Calculated properties

Q: What does r2SCAN+rVV10 give for tetragonal GdSF in P4/nmm?
A: The volume is 16.6 Å³/atom.
In the lab, it shows a volume of 16.75 Å³/atom (diffraction).

Q: What does DFT (r2SCAN) give for hexagonal LaCo$_3$B$_2$ in P6/mmm?
A: The volume is 11.3 Å³/atom.

Task: estimate the DFT (r2SCAN) result for orthorhombic Li$_6$BN$_3$ in Pmmm.
Answer: volume 10.5 Å³/atom

Q: What does DFT (r2SCAN) give for orthorhombic Ba$_2$AsF in Pmmn?
A: The volume is 31.9 Å³/atom.

Task: estimate the DFT (r2SCAN) result for monoclinic NaTiVO$_5$ in C2/c.
Answer: volume 12.4 Å³/atom

Task: estimate the r2SCAN+U result for trigonal LiV$_2$F$_6$ in P312.
Answer: volume 11.0 Å³/atom

Q: What does r2SCAN+rVV10 give for orthorhombic NbW$_3$S$_8$ in Pmm2?
A: The volume is 18.4 Å³/atom.

Q: What does DFT (r2SCAN) give for tetragonal EuRuIrAs$_2$ in P4/nmm?
A: The volume is 19.4 Å³/atom.

Q: What does r2SCAN+U give for monoclinic LiFeSi$_2$O$_6$ in P2$_1$?
A: The volume is 18.3 Å³/atom.
Experimentally, LiFeSi2O6 (C2/c) has a volume of 10.40 Å³/atom (diffraction).

Q: What does DFT (r2SCAN) give for rhombohedral Sm$_8$Ag$_{31}$In$_9$ in R3m?
A: The volume is 20.5 Å³/atom.

Q: What does DFT (r2SCAN) give for trigonal LiCaLa$_3$Ge$_3$ in P$\bar{3}$1m?
A: The volume is 28.5 Å³/atom.

Q: What does DFT (PBE) give for monoclinic Tl$_2$Sn$_2$S$_5$ in C2/c?
A: The volume is 27.8 Å³/atom.
When it is measured, the volume is 25.97 Å³/atom (diffraction).

Task: estimate the DFT (r2SCAN) result for tetragonal ScZnGa$_2$ in P4/mmm.
Answer: volume 16.5 Å³/atom

Task: estimate the r2SCAN+rVV10 result for rhombohedral Bi$_2$Sn$_5$As$_2$Te$_5$ in R$\bar{3}$m.
Answer: volume 30.0 Å³/atom

Task: estimate the DFT (r2SCAN) result for trigonal Ca$_5$MgPb$_3$ in P3m1.
Answer: volume 34.7 Å³/atom

Task: estimate the r2SCAN+rVV10 result for monoclinic SbTe$_2$ in C2/m.
Answer: volume 35.5 Å³/atom

Q: What does DFT (r2SCAN) give for hexagonal Fe$_3$Co$_3$Pt$_2$ in P$\bar{6}$m2?
A: The volume is 12.6 Å³/atom.

Q: What does r2SCAN+rVV10 give for monoclinic MnAs$_2$S$_4$ in C2/c?
A: The volume is 23.6 Å³/atom.

Task: estimate the DFT (r2SCAN) result for orthorhombic NaGaH$_2$ in Pnma.
Answer: volume 14.4 Å³/atom

Q: What does r2SCAN+U give for cubic RbYMnF$_6$ in F$\bar{4}$3m?
A: The volume is 17.6 Å³/atom.

Task: estimate the r2SCAN+D4 result for LiBi3O4I2 in Cmcm.
Answer: volume 20.8 Å³/atom

Task: estimate the DFT (r2SCAN) result for Rb3Na2Y5O10 in P-1.
Answer: volume 16.2 Å³/atom

Task: estimate the r2SCAN+rVV10 result for rhombohedral Zr$_2$BBr$_2$ in R$\bar{3}$m.
Answer: volume 21.0 Å³/atom

Q: What does r2SCAN+U give for Fe3Al3Cr2O12 in R-3?
A: The volume is 9.4 Å³/atom.